DFT results

defect chalcopyrite In2CdTe4 by LDA -> cell volume per atom 33.0 A^3/atom; vs experiment: volume = 34.10 Å³/atom (diffraction)
Sc2InN3 (scandium indium nitride) [I4/mmm, #139], under biaxial strain of +1.5% in the (001) plane, other dimensions fixed by r²SCAN+rVV10 -> computed smallest direct gap 0.977 eV